formula & space group & case & functional & remark & result & expt. \\
\hline
La2CuGeAl6 & P4mm & - & PBEsol & - & near-Fermi-level density of states (DOS, window half-width ≈ 0.2 eV) 0.438 states/eV per atom; modulus of rigidity (Hill average) 36.51 GPa; aggregate Young's modulus Y (VRH) 95.24 GPa; elastic stiffness c11 127.0 GPa; elastic stiffness c12 47.22 GPa; elastic stiffness c13 66.33 GPa & - \\
Co2FeAl & Fm-3m & -3% biaxial (001) strain at constant perpendicular cell length & PBEsol+SOC & - & near-Fermi-level density of states (DOS, window half-width ≈ 0.2 eV) 0.356 states/eV per atom; largest atomic spin magnetic moment 2.634 μ_B; largest absolute orbital contribution to an atom's magnetic moment 0.048 μ_B & CoFe0.5Al0.5 (Pm-3m): ordered moment = 2.68 μB (film, 10 nm, for Fe, 300 K, XMCD sum rules) \\
Mg2Pt & I4/mcm & constrained to the Mg2Ni lattice & r2SCAN & - & near-Fermi-level density of states (DOS, window half-width ≈ 0.2 eV) 0.225 states/eV per atom; unscreened plasma energy averaged over polarisation directions 4.203 eV; ab-plane unscreened plasma frequency 4.480 eV; unscreened plasma frequency along c 3.585 eV; direction-averaged ρλ 21.09 10⁻¹⁶ Ω m²; ab-plane ρ × λ 18.74 10⁻¹⁶ Ω m² & - \\
Ca2RuIrGaSi & Pmm2 & - & rev-vdW-DF2 & - & near-Fermi-level density of states (DOS, window half-width ≈ 0.2 eV) 0.330 states/eV per atom & - \\
In3GaSe6 & R3 & - & r2SCAN+D3(BJ)-ATM & - & near-Fermi-level density of states (DOS, window half-width ≈ 0.2 eV) 0.119 states/eV per atom & - \\
Mo5PtAl2 & P-4m2 & - & r2SCAN+SOC & - & near-Fermi-level density of states (DOS, window half-width ≈ 0.2 eV) 0.695 states/eV per atom & - \\
TiGe2 & P6222 & - & TM & doubtful: the cell isn't fully relaxed & near-Fermi-level density of states (DOS, window half-width ≈ 0.2 eV) 0.440 states/eV per atom & - \\
MoVIr2 & P4/mmm & constrained to the NbVIr2 lattice & PBEsol & - & near-Fermi-level density of states (DOS, window half-width ≈ 0.2 eV) 0.907 states/eV per atom; average vF 4.196 10⁵ m/s; unscreened plasma energy averaged over polarisation directions 6.797 eV; ab-plane unscreened plasma frequency 7.290 eV; unscreened plasma frequency along c 5.683 eV; direction-averaged ρλ 6.202 10⁻¹⁶ Ω m² & - \\
AgAlSn & F-43m & on the lattice of PtAlSn & HSE06 & - & near-Fermi-level density of states (DOS, window half-width ≈ 0.2 eV) 0.230 states/eV per atom; average vF 12.69 10⁵ m/s & - \\
Nb2PdSi2 & Immm & +1.5% axial strain in the [100] direction & r2SCAN & - & near-Fermi-level density of states (DOS, window half-width ≈ 0.2 eV) 0.298 states/eV per atom; total energy per atom referenced to zero strain 2.412 meV per atom; uniaxial stress σ (positive in tension) 3.443 GPa & - \\
V2Al & Cmcm & - & HSE06 & - & near-Fermi-level density of states (DOS, window half-width ≈ 0.2 eV) 0.550 states/eV per atom & - \\
Sc4SnC2Sb & P-6m2 & - & LDA & - & near-Fermi-level density of states (DOS, window half-width ≈ 0.2 eV) 0.362 states/eV per atom & - \\
GeSi7C2 & R3m & (0001) in-plane biaxial strain of -2% & r2SCAN & - & near-Fermi-level density of states (DOS, window half-width ≈ 0.2 eV) 0.096 states/eV per atom; total energy per atom referenced to zero strain 9.099 meV per atom; half-trace of the in-plane stress tensor (compression negative) -4.154 GPa & - \\
Ta8In & I4/mmm & - & r2SCAN+SOC & - & near-Fermi-level density of states (DOS, window half-width ≈ 0.2 eV) 0.951 states/eV per atom & - \\
Mg3Rh2Ni & Cmmm & - & r2SCAN & - & near-Fermi-level density of states (DOS, window half-width ≈ 0.2 eV) 0.446 states/eV per atom; unscreened plasma energy averaged over polarisation directions 5.674 eV; direction-averaged ρλ 10.13 10⁻¹⁶ Ω m² & - \\
MgYPdRh & F-43m & - & PBEsol & - & near-Fermi-level density of states (DOS, window half-width ≈ 0.2 eV) 0.480 states/eV per atom; average vF 4.582 10⁵ m/s; unscreened plasma energy averaged over polarisation directions 4.561 eV; direction-averaged ρλ 12.58 10⁻¹⁶ Ω m² & - \\
NbMoPd & P4/nmm & (001) in-plane biaxial strain of +2% & LDA & - & near-Fermi-level density of states (DOS, window half-width ≈ 0.2 eV) 0.742 states/eV per atom & - \\
ZrPd2P2 & P-3m1 & - & M11-L & - & near-Fermi-level density of states (DOS, window half-width ≈ 0.2 eV) 0.677 states/eV per atom & - \\
LaPtAs & P-6m2 & - & BLYP & - & near-Fermi-level density of states (DOS, window half-width ≈ 0.2 eV) 0.335 states/eV per atom; average vF 3.329 10⁵ m/s & - \\
Fe3Ge & Fm-3m & ε = +2.4% along [111], all other strain components zero & HSE06 & - & near-Fermi-level density of states (DOS, window half-width ≈ 0.2 eV) 0.436 states/eV per atom; electron spin polarization in an energy window around EF -50.43 %; largest atomic spin magnetic moment 3.005 μ_B; total energy per atom referenced to zero strain -15.05 meV per atom; uniaxial stress σ (positive in tension) -0.983 GPa & unstrained Fe3Ge (Pm-3m): ordered moment = 2.2 μB (for Fe, by magnetisation measurements) \\
Ta2Si3C5 & P3m1 & - & HSE06 & - & near-Fermi-level density of states (DOS, window half-width ≈ 0.2 eV) 0.237 states/eV per atom & - \\
WNi8 & I4/mmm & - & PBEsol+SOC & - & near-Fermi-level density of states (DOS, window half-width ≈ 0.2 eV) 1.210 states/eV per atom & - \\
Zn4S2SeTe & P4mm & - & PBEsol & - & near-Fermi-level density of states (DOS, window half-width ≈ 0.2 eV) 0.122 states/eV per atom & - \\
BaInSiF & P4/nmm & - & BLYP & - & near-Fermi-level density of states (DOS, window half-width ≈ 0.2 eV) 0.129 states/eV per atom & - \\